Calculated properties

Compound & Space group & experimental value & Method & Formation energy [eV/atom] \\
\hline
orthorhombic sodium magnesium fluoride & Pnma, no. 62 & formation enthalpy = -1702 kJ/mol (powder, 298 K, precipitation calorimetry) & r²SCAN+D3 & -3.55 \\
hexagonal Sn₃Zr₅ & P6₃/mcm, no. 193 & formation enthalpy = -570 kJ/mol & revPBE+D3 & -0.64 \\
pyrite-type silicon diphosphide & Pa3̄, no. 205 & - & PBE0 & -0.14 \\
Cr3Si & Pm-3n & formation enthalpy = -30 kcal/mol (298 K) & HSEsol & -0.06 \\
tetragonal pentavanadium trisilicide & - & formation enthalpy = -395 kJ/mol & AM05 & -0.68 \\
ZnWO4 & P2/c & formation enthalpy = -1273.8 kJ/mol (monoclinic, 298 K) & r²SCAN & -2.12 \\
α-manganese arsenide & - & formation enthalpy = -0.297 eV/atom (298 K) & revPBE & -0.21 \\
ScCl3 & R-3 & formation enthalpy = -225.44 kcal/mol, or -2.444 eV/atom (298 K, solution calorimetry) & r²SCAN+D4 & -2.50 \\
Ca12Al14O33 & I-4 & Ca12Al14O33 (I-43d): formation enthalpy = -3.4104 eV/atom (298 K) & HSE & -3.14 \\
hexagonal Fe₂Ta & P6₃/mmc, no. 194 & formation enthalpy = -57.8 kJ/mol & HSEsol & -0.01 \\
zinc-blende GaN & F-43m & GaN (P63mc): formation enthalpy = -160 kJ/mol & HSE & -0.55 \\
CsCl-type thallium bromide & - & formation enthalpy = -172 kJ/mol (298 K) & MS2 & -0.78 \\